Simulation summary

Sn3PbTe3Se [Amm2] was studied in r2SCAN (remark: without LO-TO splitting), where its maximum zone-center phonon frequency (no LO-TO splitting) equals 134 1/cm.
the gold indium antimonide Au5InSb [P4/mmm] was studied in PET-OMat-S (machine-learned potential) (remark: without LO-TO splitting), where its maximum zone-center phonon frequency (no LO-TO splitting) equals 125 1/cm.
Lu4N2O3 [C2/m] (using the La4N2O3 cell parameters) was studied in PBEsol (remark: without LO-TO splitting), where its maximum zone-center phonon frequency (no LO-TO splitting) equals 495 1/cm.
the hafnium niobium vanadium sulfide Hf2NbV5S12 [P1] (+3.6% isotropic strain within the (001) plane) was studied in PBEsol (remark: without LO-TO splitting), where its maximum zone-center phonon frequency (no LO-TO splitting) equals 435 1/cm.
In3Al4P4Bi3 [R3m] was studied in PBEsol (remark: without LO-TO splitting), where its maximum zone-center phonon frequency (no LO-TO splitting) equals 459 1/cm.
Within PBEsol, molybdenum phosphide (MoP) [P-6m2] (remark: without LO-TO splitting) is found to have a maximum zone-center phonon frequency (no LO-TO splitting) of 412 1/cm. Experimentally, it has a highest zone-centre phonon of 409 cm⁻¹ (single crystal, Raman at room temperature).
Within PET-MAD-S 1.6 (machine-learned potential), the magnesium cadmium mercury telluride Mg2Cd2HgTe5 [R3m] (remark: without LO-TO splitting) is found to have a maximum zone-center phonon frequency (no LO-TO splitting) of 279 1/cm.
L12 Pd3Fe (under 7.5 GPa pressure) was studied in r2SCAN (remark: without LO-TO splitting), where its maximum zone-center phonon frequency (no LO-TO splitting) equals 238 1/cm.
Within PBEsol, Zr3Mg2 [R-3m] (remark: without LO-TO splitting) is found to have a maximum zone-center phonon frequency (no LO-TO splitting) of 297 1/cm.
intermetallic Zr2Ni2Sn [Cmmm] was studied in PBEsol (remark: without LO-TO splitting), where its maximum zone-center phonon frequency (no LO-TO splitting) equals 258 1/cm.
In5C3N [P6_3mc] was studied in PBEsol (remark: without LO-TO splitting), where its maximum zone-center phonon frequency (no LO-TO splitting) equals 566 1/cm.
HPbSeCl [C2/m] (+3% biaxial strain in the (001) plane, other dimensions held) was studied in rVV10 (remark: without LO-TO splitting), where its maximum zone-center phonon frequency (no LO-TO splitting) equals 2258 1/cm.
Within LDA, Sc3Cu2Zn [P4/mmm] (remark: without LO-TO splitting) is found to have a maximum zone-center phonon frequency (no LO-TO splitting) of 242 1/cm.
intermetallic CaScZn4 [Pmmm] was studied in vdW-DF2 (remark: without LO-TO splitting), where its maximum zone-center phonon frequency (no LO-TO splitting) equals 209 1/cm.
AlGa2PSb2 [P3m1] was studied in r2SCAN (remark: without LO-TO splitting), where its maximum zone-center phonon frequency (no LO-TO splitting) equals 352 1/cm.
Within HSE06, Ba2SeH2 [I4/mmm] (+0.5% biaxial strain in the (100) plane) (remark: without LO-TO splitting) is found to have a maximum zone-center phonon frequency (no LO-TO splitting) of 849 1/cm.